Calculated properties

trigonal Pb₅Se₆Sn [P3̄m1, #164], +3% uniaxial strain along [0001] | PBEsol | total energy per atom referenced to zero strain 3.818 meV per atom | σ_uniaxial (tensile > 0) 1.509 GPa
CaIrO3-type Al2O3 [Cmcm], at 1.5 GPa | HSE06 | cell volume per atom 8.1 Å^3/atom; vs lab value: Al2O3 (R-3c) at ambient pressure: volume 8.53 Å³/atom (diffraction)
orthorhombic C₂₆H₁₈N₄Ni [Cmc2₁, #36], at 1 GPa | rVV10 | theoretical lowest direct bandgap 1.248 eV
C42H24N16Se2 [P-1] | r2SCAN+rVV10 | cell volume per atom 11.2 Å^3/atom
tetragonal AsRh₄Zn₃ [I4/mmm, #139], on the lattice of Rh4Zn3Sb | r2SCAN+SOC | mean density of states in a window of roughly ±0.2 eV centred on EF 0.264 states/eV per atom
HfMnCoRh [F-43m], +0.5% uniaxial strain along [001] | MACE-MPA-0 (machine-learned potential) | total energy per atom referenced to zero strain 0.101 meV per atom | σ_uniaxial (tensile > 0) 0.425 GPa
monoclinic Au₄Mn [C2/m, #12] | MACE-MPA-0 (machine-learned potential) (remark: not the ground state) | heat of formation -0.08 eV per atom
tetragonal CdK₂SiTe₄ [I4̄2m, #121] | HSE06 | cell volume per atom 34.0 Å^3/atom
tetragonal GdNbO₄ [I4₁/a, #88] | PBE0 | theoretical energy band gap 6.27 eV; vs lab value: GdNbO4 (monoclinic fergusonite, C2/c): band gap 4.93 eV (powder, UV-vis diffuse reflectance)
tetragonal AgIn₂LiSe₄ [I4̄, #82], +1% biaxial strain in the (100) plane | HSE06 | cell volume per atom 27.5 Å^3/atom
rhombohedral AsGa₃P₄Sb₂ [R3m, #160] | PET-OMAD-S (machine-learned potential) (remark: without LO-TO splitting) | maximum zone-center phonon frequency (no LO-TO splitting) 366 cm-1
tetragonal AgGdOSe [P4/nmm, #129] | PBEsol | heat of formation -1.98 eV per atom